Computed values

Q: What does r2SCAN meta-GGA give for cubic Pd-Ni-In compound PdNiIn2 (space group Fm-3m, #225)?
A: The bulk resistivity at room temperature is 11 micro-ohm cm.

Q: What does r2SCAN meta-GGA give for tetragonal Ta-W-Ti compound Ta2W2Ti (space group I4mm, #107)?
A: The bulk resistivity at room temperature is 32 micro-ohm cm.

Q: What does r2SCAN meta-GGA give for RuB2 (space group Pmmn) (+1% biaxial strain in the (010) plane, other dimensions held)?
A: The bulk resistivity at room temperature is 31 micro-ohm cm.
In the lab, unstrained RuB2 (orthorhombic layered, puckered boron honeycomb, Pmmn) shows a resistivity of 22.5 μΩ cm (315 K, electrical transport).

Task: estimate the r2SCAN meta-GGA result for RbSrMg4 (space group F-43m) (on the lattice of BaSrMg4).
Answer: bulk resistivity at room temperature 29 micro-ohm cm

Task: estimate the r2SCAN meta-GGA result for trigonal dihafnium sulfide (space group P-3m1, #164).
Answer: bulk resistivity at room temperature 23 micro-ohm cm

Q: What does r2SCAN meta-GGA give for TiPtCuAl (space group F-43m) (remark: doubtful)?
A: The bulk resistivity at room temperature is 133 micro-ohm cm.

Q: What does DFT (PBEsol) give for trigonal Ga2NP (space group P3m1, #156) (biaxial ε∥ = -1.2%, (10-10) plane) (remark: doubtful)?
A: The bulk resistivity at room temperature is 47 micro-ohm cm.

Task: estimate the DFT (PBEsol) result for orthorhombic W-Mo-Al compound W2MoAl (space group Ama2, #40).
Answer: bulk resistivity at room temperature 24 micro-ohm cm

Q: What does DFT (PBEsol) give for CaLiAuAl (space group Cmc21) (on the lattice of CaMgAuAl)?
A: The bulk resistivity at room temperature is 28 micro-ohm cm.

Task: estimate the r2SCAN meta-GGA result for tetragonal Ti-Ru compound Ti5Ru3 (space group P4/mmm, #123).
Answer: bulk resistivity at room temperature 20 micro-ohm cm

Q: What does DFT (PBEsol) give for cubic Sc4O (scandium oxide) (space group Pm-3m, #221) (remark: doubtful)?
A: The bulk resistivity at room temperature is 76 micro-ohm cm.

Q: What does DFT (PBEsol) give for hexagonal Nb4C2SiSn (space group P-6m2, #187) (using the Hf4C2SiSn cell parameters)?
A: The bulk resistivity at room temperature is 31 micro-ohm cm.